DFT results

| compound | symmetry | system | theory | remark | result | measured |
|---|---|---|---|---|---|---|
| In2Al2PAs3 | R3m | +1.12% shear strain between [1-100] and [11-20] | DFT (r2SCAN) | - | lowest optical phonon at the zone centre (negative if imaginary) 44.77 cm⁻¹ | - |
| N2 Ta1 V1 | P321 | - | DFT (r2SCAN) | - | density 10.39 g/cm³; mean distance to the nearest neighbour 2.005 Å; lattice constant a 5.070 Å; lattice constant c 5.596 Å; mean distance from the V site to its first shell of neighbours 2.068 Å | - |
| Al3InP2AsSb | P1 | - | LAK | doubtful: it includes the strain energy of another functional's geometry | formation energy -0.49 eV/atom | - |
| CdHg5Se2Te4 | Cm | - | MACE-MPA-0 (machine-learned potential) | without LO-TO splitting | highest zone-center phonon 148 cm-1 | - |
| As1 C2 Ga1 V4 | P-6m2 | - | DFT (r2SCAN) | - | volume 11.8 Å³/atom | - |
| Au1 Sn1 Sr1 | P63/mmc | - | r²SCAN+rVV10 | - | formation energy -0.76 eV/atom | - |
| Al2 B1 Ga1 Sb4 | P3m1 | - | DFT (r2SCAN) | - | density of states within about 0.2 eV of the Fermi level 0.030 states/eV per atom | - |
| ordered AlAs0.4Sb0.6 | R-3m | (11-20) in-plane biaxial strain of -3% | PET-OMAD-S (machine-learned potential) | - | lowest optical phonon at the zone centre (negative if imaginary) 52.73 cm⁻¹ | - |
| HgGa2SnAs4 | I-42m | - | DFT (r2SCAN) | - | density 6.174 g/cm³; mean distance to the nearest neighbour 2.518 Å; lattice constant a 5.883 Å; lattice constant c 11.79 Å; mean distance from the Hg site to its 4 nearest neighbours 2.620 Å | - |
| Ge2 Pb3 Se1 Te4 | R3m | at the lattice parameters of Pb3Sn2SeTe4 | DFT (r2SCAN) | - | calculated band gap 0.90 eV | - |
| Ag1 La4 Li1 Mg6 | Fmm2 | - | DFT (r2SCAN) | - | lowest optical phonon at the zone centre (negative if imaginary) 35.64 cm⁻¹ | - |
| RhPt5 | C2/m | - | optPBE-vdW | - | density of states within about 0.2 eV of the Fermi level 1.984 states/eV per atom | - |
| L12 ZrPt3 | Pm-3m | +1.5% biaxial strain in the (001) plane | DFT (r2SCAN) | - | density 17.02 g/cm³; mean distance to the nearest neighbour 2.844 Å; shortest distance from Pt to its first shell of neighbours 2.844 Å; longest distance from Pt to its first shell of neighbours 2.887 Å; strain normal to the (001) plane -1.512 % | - |
| CoAlGe | P4/nmm | -1% biaxial strain in the (110) plane | hybrid DFT (HSE06) | - | calculated band gap 0.00 eV | - |
| rocksaline MgMoN2 | - | +3% equibiaxial strain in (0001), other strain components zero | WC | - | calculated band gap 0.29 eV | - |
| Ca1 Cd1 Cs2 P2 | P-4m2 | - | DFT (r2SCAN) | - | lowest optical phonon at the zone centre (negative if imaginary) 54.91 cm⁻¹; mean lattice thermal conductivity at 300 K 1.341 W/(m K); lattice thermal conductivity across the c axis at 300 K 1.644 W/(m K); lattice thermal conductivity along the c axis at 300 K 0.734 W/(m K); mean lattice thermal conductivity at 300 K with a single isotope of each element 1.347 W/(m K) | - |
| Cl6 K1 Pb2 Tl1 | R3 | - | DD-RSH-CAM | - | calculated smallest direct gap 4.983 eV | - |
| C1 N4 Nb3 V2 | P3m1 | - | DFT (PBEsol) | - | lattice constant a 2.878 Å; lattice constant c 13.81 Å; density 7.522 g/cm³; mean distance to the nearest neighbour 2.140 Å | - |
| cubic ZnTe | - | strained +3% in shear between [001] and [110] | DFT (PBEsol) | doubtful | static dielectric constant 11.4 | unstrained ZnTe (zincblende, F-43m): static permittivity 10.4 |
| In6WO12 | R-3 | -1.2% uniaxial strain along [0001] | DFT (r2SCAN) | - | volume 12.3 Å³/atom | unstrained In6WO12 (R-3): volume 12.19 Å³/atom (diffraction) |
| Ag1 F1 Pb1 Se1 | P4/nmm | -1.5% equibiaxial strain in (001), other strain components zero | CHGNet 0.3.0 (machine-learned potential) | - | energy relative to the unstrained cell 2.697 meV/atom; mean in-plane stress, positive in tension -1.422 GPa | - |
| La6InAgZn4 | I4/mmm | +2.4% uniaxial strain along [001] | DFT (r2SCAN) | - | mean transverse strain -0.928 % | - |
| Pb7Sn3 | C2/m | - | DFT (r2SCAN) | - | density of states within about 0.2 eV of the Fermi level 0.484 states/eV per atom | - |
| Mg2 O4 Pd1 | Cmmm | - | SevenNet-l3i5 (machine-learned potential) | - | bulk modulus 97 GPa | - |